GaAl2N3 (Cmc2_1), neutral gallium-on-nitrogen antisite (next to 1 Al and 3 Ga), relative to the pure elements, supercell of 24 atoms | PBEsol | defect formation energy 8.3 eV
ordered Hf0.25Zr0.75N (P-1) | r²SCAN | density of states within about 0.4 eV of the Fermi level 0.310 states/eV per atom
Si2CGe (Pmm2), neutral vacancy on the germanium sublattice, relative to the pure elements, supercell of 32 atoms | PET-MAD-S 1.6 (machine-learned potential) | defect formation energy 0.3 eV
tetragonal rutile VO2 | PBEsol (remark: doubtful) | energy of formation -2.4 eV per atom [expt.: formation enthalpy = -713 kJ/mol, or -2.46 eV/atom (tetragonal)]
(11-20)-oriented ordered Ta0.5Nb0.5Fe2Al surface (R-3m), 10.4 Å thick film | optB88-vdW (remark: doubtful) | work function 4.4 eV
α-quartz SiO2 (P3221), (0001) surface, 9.1 Å film | PBE | electron affinity 4.6 eV [expt.: SiO2 (amorphous): electron affinity = 0.9 eV (298 K)]
LaAlO3 (I4/mcm), substitutional germanium on the aluminum site, 1/8 substitution | r²SCAN (remark: doubtful: it includes the strain energy of another functional's geometry) | substitution energy 6.8 eV
(010)-oriented HfTaNbC3 surface (Imm2), 6.7 Å thick film | rev-vdW-DF2 (remark: doubtful: it includes the strain energy of another functional's geometry) | surface energy 1.9 J/m²
(101)-oriented BaCr2As2 surface (I4/mmm), 3.8 Å thick film | LDA (remark: not the ground state) | calculated band gap 0.0 eV [expt.: bulk BaCr2As2 (ThCr2Si2 type tetragonal, I4/mmm): band gap = 0 eV (metallic, no gap)]
Bi2Te2Se (R-3m), nanosheet, 2-layer-thick film | PBE+D3(BJ) | electron affinity 4.6 eV
ordered Mg1.5Zn0.5SO (Cmmm) | LDA (VWN) | hole mass (harmonic mean over directions) 1.196 m_e
ordered Hf0.25Zr0.75SeS (C2) | HSE06 (remark: doubtful: it includes the strain energy of another functional's geometry) | energy of mixing from HfZr3S8 and HfZr3Se8 in the C222 structure 18.98 meV/atom
(11-20)-oriented ordered Sn0.5Si0.5C surface (P6_3mc), 5.0 Å thick film | PBE0@PBE (remark: doubtful: the step to a band edge, which was taken from another method's bands, may not hold here) | electron affinity 4.1 eV
Sn2GeSe6, nanosheet | r²SCAN | ionization potential 6.2 eV
(110)-oriented zircon GdVO4 surface, 10.3 Å thick film | PBE | electron affinity 4.7 eV
Ga3PO7 (R3m), neutral vacancy on the oxygen sublattice (3-fold site), relative to the pure elements, supercell of 33 atoms | PBEsol | defect formation energy 4.6 eV
VMoN2 (P-3m1), neutral Mo-on-V antisite, 36-atom cell, from the pure elements | PBEsol | defect formation energy 1.5 eV
Fe2CoNi (Pmmm) | PBE | density of states within about 0.4 eV of the Fermi level 1.054 states/eV per atom | spin polarisation near the Fermi level -49.76 % | shear modulus (Hill average) 61.32 GPa | Young's modulus (Hill average) 165.6 GPa | largest spin moment on one atom 2.607 μB
(001)-oriented Sc2AlN3 surface (Immm), 4.6 Å thick film | LDA | work function 3.6 eV
R8 Si (R-3), neutral single vacancy (site 1 of 2), biaxially strained by -1% in the (0001) plane, supercell of 32 atoms, pure-element chemical potentials | optB88-vdW (remark: doubtful: it includes the strain energy of another functional's geometry) | defect formation energy 2.0 eV
(100)-oriented R-Nb2O5 surface, 6.5 Å thick film | PBE | mean distance to the nearest neighbour 1.870 Å | distance between the film's outermost nuclei 4.618 Å | shortest distance between two atoms 1.810 Å
(100)-oriented ordered In0.5Al0.5N surface (Pna2_1), 14.4 Å thick film | LAK | ionization potential 5.4 eV
HfSSe (P-3m1), P substituting for S, 12.5% P | rev-vdW-DF2 | calculated gap between filled and empty levels 0.000 eV
SrAu2O4 (I4_1/a), substitutional scandium on the strontium site, 1/4 substitution | PBEsol (remark: doubtful) | net spin moment of the cell 0.012 μB | largest spin moment on one atom 0.001 μB
MnGe (P213) | PBEsol (remark: doubtful) | density of states within about 0.2 eV of the Fermi level 0.451 states/eV per atom | spin polarisation near the Fermi level -28.22 %
LuHf2Zr (P-6m2) | PBEsol | elastic constant C13 53.83 GPa | elastic constant C33 171.0 GPa | elastic constant C44 47.52 GPa | Poisson's ratio (Hill average) 0.259 | longitudinal speed of sound in a polycrystal 3.778 km/s | transverse speed of sound in a polycrystal 2.155 km/s
Ga5P3As2 (I-4m2), (100) surface, 4.0 Å film | r²SCAN | electron affinity 3.5 eV
(11-20)-oriented ordered GaP0.4As0.4Sb0.2 surface (R3m), 4.1 Å thick film | PBE | mean distance to the nearest neighbour 2.388 Å | distance between the film's outermost nuclei 3.085 Å | shortest distance between two atoms 2.315 Å
(110)-oriented ordered Hf0.5Ti0.5O2 surface (I4_1/amd), 7.2 Å thick film | PBE | ionization potential 7.5 eV
(111)-oriented L12 PtNi3 surface (Pm-3m), 6.3 Å thick film | LDA | spin polarisation near the Fermi level -68.45 % | largest spin moment on one atom 0.769 μB
vacancy-ordered double perovskite Rb2PtI6, neutral vacancy on the iodine sublattice, relative to the pure elements, supercell of 36 atoms | MACE-MPA-0+D3(BJ) (machine-learned potential) | defect formation energy 1.5 eV
CuAu-I-type GaSb0.5As0.5, substitutional indium on the gallium site, 1/16 substitution | r²SCAN | substitution energy 0.2 eV